DFT results

Q: What does r²SCAN+rVV10 give for ScF3 [P6/mmm, No. 191]?
A: The K0 is 73 GPa.
Experimentally, ScF3 (Pm-3m) has a bulk modulus of 61 GPa (290 K, neutron powder diffraction).